GGA-PBEsol gives BaLi9Co2 (space group P6/mmm) a net magnetic moment μ of 0.2 μB per atom.

rev-vdW-DF2 predicts that BN (space group P-6m2) (remark: without LO-TO splitting) has a maximum zone-center phonon frequency (no LO-TO splitting) of 1350 1/cm. When BN (hexagonal, P63/mmc) is measured, the highest zone-centre phonon is 1370 cm⁻¹ (Lorentz oscillator parameters from literature infrared data).